First-principles data

| Formula | Space group | System | Functional | Volume [Å³/atom] | lab value |
|---|---|---|---|---|---|
| nickeline (NiAs) | P63/mmc, #194 | at 15 GPa | DFT (PBEsol) | 12.8 | NiAs (P63/mmc) at ambient pressure: volume 14.07 Å³/atom (diffraction) |
| CuBa2Tl2O6 | I4/mmm, #139 | +2.25% biaxial strain in the (100) plane | DFT (PBE) | 17.0 | unstrained CuBa2Tl2O6 (Cmce): volume 15.87 Å³/atom (diffraction) |
| wurtzite ZnSe | P63mc, #186 | - | DFT (PBE) | 23.5 | volume 22.39 Å³/atom (diffraction) |
| BiMn23Pr6 | Fm-3m, #225 | - | DFT (PBE) | 18.4 | - |
| TiSi3O8 | P3, #143 | at 1.5 GPa | PET-OMat-S (machine-learned potential) | 17.0 | - |
| chalcopyrite ZnSiAs2 | I-42d | - | DFT (r2SCAN) | 21.5 | - |
| Pb2Cd2CuAu | F222, #22 | +3% uniaxial strain along [001] | PET-OMAD-S (machine-learned potential) | 22.2 | - |
| MnP-type NiSi | Pnma, #62 | -1.2% biaxial strain in the (001) plane | SevenNet-l3i5 (machine-learned potential) | 12.1 | unstrained NiSi (Pnma): volume 12.15 Å³/atom (diffraction) |